1. SrPtBr6 (space group R-3): MS0 mean atomic volume 31.5 A^3/atom
2. HfZr2VN4 (space group C2), spins alternating (110) planes: HISS mean atomic volume 11.4 A^3/atom
3. AlNbRh4 (space group F-43m): r2SCAN mean atomic volume 15.2 A^3/atom
4. CoCu3Ni (space group Imm2), at 5 GPa: PBEsol mean atomic volume 10.7 A^3/atom
5. Fe2NiW (space group P4/mmm), biaxial ε_∥ = +0.8%, (001) plane: LDA (remark: doubtful) mean atomic volume 11.1 A^3/atom
6. AuMg4PtRh2 (space group R-3m), biaxial ε_∥ = +1%, (0001) plane: r2SCAN mean atomic volume 15.5 A^3/atom
7. NbRh5 (space group Cmmm), -2.4% biaxial strain in the (010) plane: r2SCAN mean atomic volume 13.9 A^3/atom
8. SnNb2O6 (space group C2/c): r2SCAN+rVV10 mean atomic volume 12.8 A^3/atom [experiment: volume = 12.87 Å³/atom (diffraction)]
9. Ge5Se4SnTe2 (space group Pmm2): LDA mean atomic volume 23.7 A^3/atom
10. Be2SSe (space group I-42d): PET-OMAD-S (machine-learned potential) mean atomic volume 15.5 A^3/atom
11. cubic TiS2 (space group Fd-3m): PBEsol mean atomic volume 18.5 A^3/atom [experiment: TiS2 (C2/m): volume = 39.12 Å³/atom (diffraction)]
12. C8H6Se2 (space group P21/c): r2SCAN+D3(BJ) mean atomic volume 12.0 A^3/atom
13. LiSe2Ti (space group P-3m1), at 4 GPa: LDA mean atomic volume 16.2 A^3/atom
14. hcp Al (space group P63/mmc), uniaxial strain ε = +1.6% along [0001]: r2SCAN (remark: doubtful: the k-mesh, or the interpolation on it, may be too coarse) mean atomic volume 16.1 A^3/atom [experiment: unstrained Al (Fm-3m): volume = 16.41 Å³/atom (diffraction)]
15. 2H-NbSe2: vdW-DF3-opt1 mean atomic volume 21.7 A^3/atom [experiment: volume = 21.44 Å³/atom (diffraction)]
16. rock salt CNb: MACE-MPA-0 (machine-learned potential) mean atomic volume 11.4 A^3/atom [experiment: volume = 11.16 Å³/atom (diffraction)]
17. HfSe2 (space group Pca21): HSE06 mean atomic volume 22.6 A^3/atom
18. C6ClI2N3O6 (space group C2): rVV10 mean atomic volume 18.3 A^3/atom
19. Co2MoNi7W2 (space group C2/m), biaxial ε_∥ = -1.5%, (010) plane: EAM (force field) mean atomic volume 11.7 A^3/atom
20. ZrTi2N3 (space group I4/mmm), -0.75% uniaxial strain along [110]: PBEsol mean atomic volume 10.2 A^3/atom
21. double perovskite FeMoO6Pb2: PBEsol mean atomic volume 12.4 A^3/atom
22. Re2Co2Pd2GaAl (space group P-4m2): r2SCAN mean atomic volume 13.6 A^3/atom
23. AgGaS2 (space group P3m1), uniaxial strain ε = -1.5% along [11-20]: PET-OMat-S (machine-learned potential) mean atomic volume 20.3 A^3/atom [experiment: unstrained AgGaS2 (I-42d): volume = 21.30 Å³/atom (diffraction)]
24. Cu2Ni3Zn3 (space group Immm): r2SCAN mean atomic volume 11.6 A^3/atom